DFT results

Calculations on Ni3Ru5Ge2Si2 (space group Pm) with DFT-r2SCAN yield a cell volume per atom of 13 Å³ per atom. With DFT-PBEsol, we obtain for C54-TiSi2 a cell volume per atom of 14 Å³ per atom. Experimentally, it has a volume of 14.14 Å³/atom (diffraction). With Stillinger-Weber (force field), we obtain for Zn2SSe (space group R3m) a cell volume per atom of 21 Å³ per atom. With optB88-vdW, we obtain for CdAsSe3 (space group R-3) a cell volume per atom of 26 Å³ per atom. With PBE+D3(BJ), we obtain for ReSTe (space group R3m) a cell volume per atom of 20 Å³ per atom. In the lab, ReSTe (F-43m) shows a volume of 21.11 Å³/atom (296 K, diffraction). Calculations on GaAlO3 (space group R-3) with DFT-PBE yield a cell volume per atom of 9 Å³ per atom. With DFT (LDA), we obtain for InGeSbTe4 (space group R3m) a cell volume per atom of 29 Å³ per atom. Calculations on Rh3Te4 (space group C2/m) with CHGNet 0.3.0 (machine-learned potential) yield a cell volume per atom of 23 Å³ per atom. Calculations on Al2B2AsP2Sb (space group P1) with DFT-PBEsol yield a cell volume per atom of 18 Å³ per atom. With MACE-MPA-0 (machine-learned potential), we obtain for Li2TaSbO6 (space group R-3) a cell volume per atom of 11 Å³ per atom. With PET-OMAD-S (machine-learned potential), we obtain for Sn2GeC (space group P-4m2) a cell volume per atom of 22 Å³ per atom. Calculations on HgZn3Te3Se (space group Cm) with DFT-PBEsol yield a cell volume per atom of 28 Å³ per atom. With DFT (LDA), we obtain for HfSnS4 (space group Imma) a cell volume per atom of 22 Å³ per atom. With DFT-PBE, we obtain for HfTiSi4 (space group Amm2) a cell volume per atom of 15 Å³ per atom. Calculations on 1T-NiTe2 (space group P-3m1) with DFT-PBEsol yield a cell volume per atom of 22 Å³ per atom. Measurements on it find a volume of 22.94 Å³/atom (diffraction). Calculations on Al5InPAs5 (space group Pm) with DFT-r2SCAN yield a cell volume per atom of 23 Å³ per atom. With DFT-PBE, we obtain for Nb3B2 (space group P4/mbm) a cell volume per atom of 13 Å³ per atom. Calculations on HfSnS2Se2 (space group C2/m) with PBE+D3(BJ) yield a cell volume per atom of 24 Å³ per atom. Calculations on ReMoP2I2 (space group Pmc21) with optB86b-vdW yield a cell volume per atom of 22 Å³ per atom. Calculations on ZrTiO4 (space group Pc) with DFT-PBEsol yield a cell volume per atom of 11 Å³ per atom. With PBE+D3(BJ), we obtain for Zn2GeP2Cl2 (space group C2) a cell volume per atom of 22 Å³ per atom. With r2SCAN+D3(BJ), we obtain for tetragonal SrC2 a cell volume per atom of 19 Å³ per atom. Experiment gives it a volume of 19.09 Å³/atom (diffraction). With SevenNet-l3i5 (machine-learned potential), we obtain for Sc4AlGaN6 (space group C2/m) a cell volume per atom of 11 Å³ per atom. With PET-MAD-S 1.6+D3(BJ) (machine-learned potential), we obtain for Pb3SnI8 (space group P2/m) a cell volume per atom of 42 Å³ per atom. With DFT-r2SCAN, we obtain for BiPO4 (space group Cmcm) a cell volume per atom of 13 Å³ per atom. Experiment gives BiPO4 (P21/m) a volume of 13.44 Å³/atom (diffraction). Calculations on theta-Al2O3 (space group C2/m) with rigid-ion Morse (force field) yield a cell volume per atom of 9 Å³ per atom. In experiments on it, the volume is 9.37 Å³/atom (diffraction). With DFT-PBEsol, we obtain for Fe2TeSO8F2 (space group C2) (remark: not the ground state) a cell volume per atom of 13 Å³ per atom. With DFT-PBEsol, we obtain for B2 MgAu a cell volume per atom of 17 Å³ per atom. In the lab, MgAu (Pm-3m) shows a volume of 17.31 Å³/atom (diffraction). Calculations on Hf4CN (space group Cmmm) with DFT-PBE yield a cell volume per atom of 16 Å³ per atom. Calculations on Hf4TeSe6S (space group P3m1) with PBE+D3(BJ) yield a cell volume per atom of 25 Å³ per atom. With DFT-PBEsol, we obtain for rock-salt TiC (space group Fm-3m) a cell volume per atom of 10 Å³ per atom. Experimentally, it has a volume of 10.13 Å³/atom (diffraction). With SevenNet-l3i5 (machine-learned potential), we obtain for CeNi2SiGe (space group I4mm) a cell volume per atom of 16 Å³ per atom.